1. LuGa2AlO6 [#146]: DFT-r2SCAN bulk modulus B 200 GPa
2. TiSnSi2O8 [#47]: rigid-ion Morse (force field) bulk modulus B 262 GPa
3. ordered In0.25Ga0.75Te0.25Se0.75 [#156]: PET-OMat-S+D3(BJ) (machine-learned potential) bulk modulus B 28 GPa
4. Ti2ZnSn [#47]: DFT-PBEsol bulk modulus B 118 GPa
5. InAlGa2Sb4 [Cm]: MACE-MPA-0 (machine-learned potential) bulk modulus B 47 GPa
6. YSc3P4 [#166]: PET-OMAD-S (machine-learned potential) bulk modulus B 91 GPa
7. NaLaTi2O6 (sodium lanthanum titanate) [#123]: DFT-PBE bulk modulus B 177 GPa
8. NbRuIrCo [#47]: MACE-MPA-0 (machine-learned potential) bulk modulus B 280 GPa
9. BaSrTi2O6 [Fm-3m]: DFT-PBEsol bulk modulus B 183 GPa
10. Fe3Co2Pd2 [#160]: EAM (force field) bulk modulus B 160 GPa
11. Zn2SeTe [P3m1]: PET-OMAD-S (machine-learned potential) bulk modulus B 55 GPa
12. TlGaBiI [#186]: PET-OMAD-S (machine-learned potential) bulk modulus B 27 GPa
13. NaCl-type zirconium monoarsenide: rSCAN bulk modulus B 126 GPa
14. Cd3SeTe2 [#156], lattice fixed to that of Hg3SeTe2: DFT-PBEsol bulk modulus B 41 GPa
15. NiRhAsBi [P3m1]: PET-OMat-S (machine-learned potential) bulk modulus B 114 GPa
16. Hg3SnS2Te2 [#123]: PET-OMat-S (machine-learned potential) bulk modulus B 48 GPa
17. ordered ZnS0.4Se0.2Te0.4 [#20]: Stillinger-Weber (force field) bulk modulus B 82 GPa
18. Ba2CuTeO6 [#87], lattice fixed to that of Sr2CuTeO6: SevenNet-0 (machine-learned potential) bulk modulus B 140 GPa
19. ordered Mg0.5Cd0.5CuO2 [#6]: PET-OMat-S (machine-learned potential) bulk modulus B 103 GPa
20. In2AlP2As [#156]: PET-MAD-S 1.6 (machine-learned potential) bulk modulus B 66 GPa
21. ordered HfSn0.5Ge0.5O4 [#3]: PET-OMat-S (machine-learned potential) bulk modulus B 165 GPa
22. WSe3 (tungsten triselenide) [#221]: DFT-PBEsol bulk modulus B 83 GPa
23. Hf3ZrCAs3 [#38]: PET-OMAD-S (machine-learned potential) bulk modulus B 138 GPa
24. MgZn5O6 [#8]: MACE-MPA-0+D3(BJ) (machine-learned potential) bulk modulus B 139 GPa
25. Al3AsBi2 [#156]: DFT (LDA) bulk modulus B 53 GPa
26. CdCl2-type nickelous chloride: vdW-DF-cx bulk modulus B 30 GPa [observed: bulk modulus = 25.3 GPa]
27. V3Co2NiSi3 [#156]: MACE-MPA-0 (machine-learned potential) bulk modulus B 140 GPa
28. Bi [Im-3m]: DFT-PBEsol bulk modulus B 60 GPa [observed: Bi (R-3m): bulk modulus = 32 GPa (298 K)]
29. bcc elemental rubidium: DFT-PBE bulk modulus B 3 GPa [observed: bulk modulus = 2.66 GPa (298 K)]
30. BaAl2 [Fd-3m]: PET-OMat-S (machine-learned potential) bulk modulus B 43 GPa
31. Sr2TiNbO6 [#123]: DFT-PBEsol bulk modulus B 185 GPa
32. BiSbSe2Te [#160]: PET-MAD-S 1.6+D3(BJ) (machine-learned potential) bulk modulus B 35 GPa [observed: BiSbSe2Te (alloy, R-3m): bulk modulus = 46.5 GPa (high-pressure X-ray diffraction)]